Within DFT-LDA, silver thioarsenite (No. 161) (uniaxial strain ε = -1.5% along [0001]) is found to have a calculated VBM–CBM gap of 0.8 eV. In experiments on unstrained Ag3AsS3 (R3c), the optical gap is 2.01 eV (with the transitions taken as indirect, at an unstated temperature, from a Tauc plot). Within HSE06@PBE, ordered Mg$_{0.25}$Zn$_{0.75}$O (No. 156) (-2% (0001) biaxial strain) is found to have a calculated VBM–CBM gap of 3.0 eV. When Mg0.25Zn0.75O (alloy, P63mc) is measured, the band gap is 3.83 eV (film, optical absorption). ordered In$_{0.25}$Al$_{0.75}$As (No. 8) was studied in DFT (PBE), where its calculated VBM–CBM gap equals 1.3 eV. Li$_8$GeO$_6$ (No. 148) (+0.8% (0001) biaxial strain) was studied in HSE06 hybrid DFT, where its calculated VBM–CBM gap equals 5.9 eV. Within r2SCAN meta-GGA, ordered Ta$_{0.4}$Nb$_{0.6}$C (No. 71) (uniaxial strain ε = +0.75% along [100]) is found to have a calculated VBM–CBM gap of 0.0 eV. Within PBE0@PBE, Zn$_3$WN$_4$ (No. 31) (-1.2% (100) biaxial strain) is found to have a calculated VBM–CBM gap of 4.7 eV. Experimentally, unstrained Zn3WN4 (Pmn21) has a band gap of 4.0 eV (powder, diffuse reflectance). Within DFT (PBEsol), Cd$_4$SSe$_2$Te (No. 156) (+1% (0001) biaxial strain) (remark: doubtful: the gap is so narrow that the bands may be crossed or inverted) is found to have a calculated VBM–CBM gap of 0.1 eV. Within HSE06 hybrid DFT, AlSc$_2$N$_3$ (No. 164) is found to have a calculated VBM–CBM gap of 1.5 eV. K5AgS3 (P-62m) was studied in DFT (PBE), where its calculated VBM–CBM gap equals 1.2 eV. MgGeN2 (R3m) was studied in DFT-LDA, where its calculated VBM–CBM gap equals 0.4 eV. Measurements on MgGeN2 (Pna21) find a band gap of 4.28 eV (film, optical transmittance). Within HSE06 hybrid DFT, copper(II) oxide (No. 131) (lattice parameters set to AgO values) is found to have a calculated VBM–CBM gap of 0.0 eV. LiCuIn$_2$Te$_4$ (No. 82) was studied in PBE0+D4, where its calculated VBM–CBM gap equals 2.0 eV. Within HSE06@PBE, Na$_2$AgSbBr$_6$ (No. 225) is found to have a calculated VBM–CBM gap of 1.5 eV. Within vdW-DF-cx, indium monoselenide (No. 216) is found to have a calculated VBM–CBM gap of 0.0 eV. Experimentally, InSe (R3m) has a band gap of 1.26 eV (300 K, Photoluminescence). scandium phosphide (No. 194) (lattice parameters set to TiP values) was studied in rSCAN, where its calculated VBM–CBM gap equals 0.0 eV. In the lab, unstrained ScP (Fm-3m) shows a band gap of 1.1 eV (p to d gap). TaVSi$_4$ (No. 3) (+1% (100) biaxial strain) was studied in DFT-LDA, where its calculated VBM–CBM gap equals 0.0 eV. CoPt$_2$NiSi$_2$ (No. 160) (under 5 GPa pressure) was studied in r2SCAN meta-GGA, where its calculated VBM–CBM gap equals 0.0 eV. A sheet of NiO (+2% biaxial strain in its plane) was studied in HSE06 hybrid DFT (remark: doubtful: the run may have ended in a false, metastable or unconverged electronic or spin state), where its calculated VBM–CBM gap equals 0.0 eV. InAl3O6 (R32) (R3 order with 38% unlike pairs) was studied in HSE06@PBE, where its calculated VBM–CBM gap equals 5.2 eV. Within rSCAN, AgBS$_2$ (No. 26) is found to have a calculated VBM–CBM gap of 0.0 eV. Within r2SCAN meta-GGA, Hf2Ag (I4/mmm) (on the lattice of Hf2Cu) is found to have a calculated VBM–CBM gap of 0.0 eV. Within HSE06 hybrid DFT, zinc blende scandium mononitride (No. 216) is found to have a calculated VBM–CBM gap of 3.6 eV. In experiments on ScN (rock salt, Fm-3m), the band gap is 1.2 eV (ARPES). Ge$_3$S$_2$Te (No. 164) was studied in DFT-LDA (remark: doubtful: the gap is so narrow that the bands may be crossed or inverted), where its calculated VBM–CBM gap equals 0.1 eV. Within r2SCAN meta-GGA, CuAgGa2Se4 (I-4) is found to have a calculated VBM–CBM gap of 0.6 eV. Sc$_2$GeSnO$_7$ (No. 8) was studied in HSE03, where its calculated VBM–CBM gap equals 5.1 eV. ordered W$_{0.5}$Mo$_{0.5}$S$_2$ (No. 164) (under biaxial strain of +1.5% in the (0001) plane, other dimensions fixed) was studied in GFN1-xTB (tight binding), where its calculated VBM–CBM gap equals 0.4 eV. Experiment gives unstrained W0.5Mo0.5S2 (alloy, P63/mmc) a band gap of 1.4 eV (photoluminescence at ambient conditions). InGaSeTe (No. 160) (+3% (0001) biaxial strain) was studied in HSE06@PBE, where its calculated VBM–CBM gap equals 0.0 eV. ordered In$_{0.5}$Ga$_{0.5}$As (No. 156) was studied in r2SCAN+D3(BJ) (remark: doubtful: the gap is so narrow that the bands may be crossed or inverted), where its calculated VBM–CBM gap equals 0.1 eV. When In0.5Ga0.5As (alloy, F-43m) is measured, the band gap is 0.81 eV. InGaScAlSe$_6$ (No. 146) was studied in r2SCAN meta-GGA, where its calculated VBM–CBM gap equals 0.9 eV. HfV$_5$CN$_5$ (No. 156) was studied in r2SCAN meta-GGA, where its calculated VBM–CBM gap equals 0.0 eV. Y$_2$SSe$_2$ (No. 187) (+2% (0001) biaxial strain) was studied in GW (G₀W₀@PBE), where its calculated VBM–CBM gap equals 2.1 eV. SnS2 (I-42d) (+1.2% shear strain between [001] and [110]) was studied in PBE0@PBE, where its calculated VBM–CBM gap equals 3.2 eV. In experiments on SnS2 (P-3m1), the band gap is 2.28 eV (single crystal, p-type, halogen-free vapor transport, 5% excess sulfur).